Calculated properties

Within HSEsol, In3GaP3As in R3m is found to have a mean atomic volume of 24.4 Å^3/atom.

Within r2SCAN+rVV10, Al4As4Ga3P3 in #160 (remark: doubtful: it includes the strain energy of another functional's geometry) is found to have a formation enthalpy of -0.57 eV/atom.

Within PBEsol, SrLaAg2Ga2 in P-3m1 (remark: doubtful: it relaxed to a cell whose proportions differ from the given one's by over 8%; without LO-TO splitting) is found to have a highest optical phonon frequency at Γ of 161 1/cm.

chalcopyrite CuAlS2 in I-42d was studied in PBEsol, where its mean atomic volume equals 18.0 Å^3/atom. In the lab, it shows a volume of 18.38 Å³/atom (diffraction).